Computed values

crystal & symmetry & method & V/N [Å3/atom] & experiment \\
\hline
mullite-type Bi2Ga4O9 & - & HSE06 & 13 & volume = 11.52 Å³/atom (293 K, diffraction) \\
LiBi3O8 & Immm & r2SCAN+rVV10 & 13 & - \\
Zn2SeS & P-4m2 & HSE06 & 22 & - \\
Ba4IrO7 & P-1 & r2SCAN & 18 & - \\